Calculated properties

Ti2N2O [I4/mmm, tetragonal] was studied in r²SCAN, where its cell volume per atom equals 14 Å3/atom. Experiment gives Se (P3221) a volume of 27.26 Å³/atom (diffraction). trigonal Se [P3221] was studied in SevenNet-0+D3(BJ) (machine-learned potential), where its cell volume per atom equals 26 Å3/atom. In2GaPAs2 [P3m1] (+3% uniaxial strain along [0001]) was studied in r²SCAN, where its cell volume per atom equals 26 Å3/atom. Within GGA-PBEsol, HfTaSi2 [R-3m, rhombohedral] (-1% uniaxial strain along [11-20]) is found to have a cell volume per atom of 17 Å3/atom. In the lab, RuAl (Pm-3m) shows a volume of 13.39 Å³/atom (diffraction). B2 RuAl [Pm-3m, cubic] was studied in GGA-PBEsol, where its cell volume per atom equals 13 Å3/atom. Ge3Si3N8 [R-3m, rhombohedral] (-2.4% uniaxial strain along [0001]) was studied in PET-OMAD-S (machine-learned potential), where its cell volume per atom equals 9 Å3/atom. Sr2NbTiO6 [P4/mmm, tetragonal] (+3% biaxial strain in the (001) plane) was studied in r²SCAN, where its cell volume per atom equals 13 Å3/atom. Within GGA-PBEsol, Ac3Si [P6_3/mmc, hexagonal] is found to have a cell volume per atom of 32 Å3/atom. Within GGA-PBE, C15 YFe2 [Fd-3m] (-1.5% biaxial strain in the (111) plane) is found to have a cell volume per atom of 16 Å3/atom. As measured, unstrained SiC (27-layer polytype, R3m) has a volume of 10.34 Å³/atom (diffraction). Within PET-MAD-S 1.6 (machine-learned potential), 27R-SiC [R3m] (-0.8% uniaxial strain along [11-20]) is found to have a cell volume per atom of 10 Å3/atom. In experiments on SrC2 (C2/c), the volume is 19.25 Å³/atom (diffraction). Within LDA, SrC2-II is found to have a cell volume per atom of 18 Å3/atom. In experiments on CsCuO (Ama2), the volume is 25.60 Å³/atom (diffraction). Within SevenNet-l3i5 (machine-learned potential), CsCuO [I4/mmm, tetragonal] is found to have a cell volume per atom of 25 Å3/atom.